Computed values

When Al₂Ni (No. 164) is calculated with r²SCAN, the lattice constant a is 2.770 Å and the lattice constant c is 6.056 Å.
When Bi on the Sn site (site 2 of 2) in GeHfO₈Sn₂ (No. 44) (25% Bi doping) is calculated with GGA-PBE, the lattice constant a is 6.798 Å, the lattice constant b is 6.772 Å, the lattice constant c is 6.418 Å, the mean distance from the doped site to its 6 nearest neighbours is 2.206 Å and the change in volume per atom is 3.134 %.
We ran GGA-PBE on 2H-Si and found that its lattice constant a is 3.855 Å, its lattice constant c is 6.371 Å, its density is 2.275 g/cm³, its mean distance to the nearest neighbour is 2.366 Å and its shortest distance between two atoms other than H is 2.366 Å. Experimentally, it has a = 3.8, c = 6.28 Å (δ-Si, α-La type, decompressed from β-Si). Experimentally, Si (phase not stated) has a density of 2.33 g/cm³ (77 K).
When Hf4C3N (Pm-3m) is calculated with GGA-PBE, the lattice constant a is 4.619 Å.
We ran GGA-PBEsol on Co on the Li site in GaLiSe₂ (No. 115) (on 1 of 8 sublattice sites) and found that its lattice constant a is 3.912 Å, its lattice constant c is 5.971 Å, its mean distance from the doped site to its 4 nearest neighbours is 2.358 Å and its change in volume per atom is -0.867 %.
When Cl₄Zr (No. 13) is calculated with PBE+D3(BJ), the lattice constant a is 6.300 Å, the lattice constant b is 7.371 Å, the lattice constant c is 6.195 Å, the density is 2.841 g/cm³, the mean distance to the nearest neighbour is 2.392 Å and the β of the conventional cell is 108.8 °. Experimentally, Cl4Zr (P2/c) has a = 6.361, b = 7.407, c = 6.256 Å (X-ray diffraction, on the paper's own axes) and a density of 2.803 g/cm³ (monoclinic, 288 K).
We ran GGA-PBEsol on hcp Hf and found that its lattice constant a is 3.156 Å, its lattice constant c is 4.991 Å, its density is 13.77 g/cm³, its mean distance to the nearest neighbour is 3.090 Å and its mean distance from Hf to its 12 nearest neighbours is 3.123 Å. Measurements on Hf (P63/mmc) find a = 3.2, c = 5.08 Å (hcp, 298 K) and a density of 13.31 g/cm³ (α, hexagonal, 293 K).
We ran GGA-PBE on PtPdGeSi (Pmc21) and found that its lattice constant a is 3.625 Å, its lattice constant b is 6.172 Å, its lattice constant c is 5.729 Å, its density is 10.42 g/cm³, its mean distance to the nearest neighbour is 2.461 Å and its shortest distance between two atoms is 2.411 Å.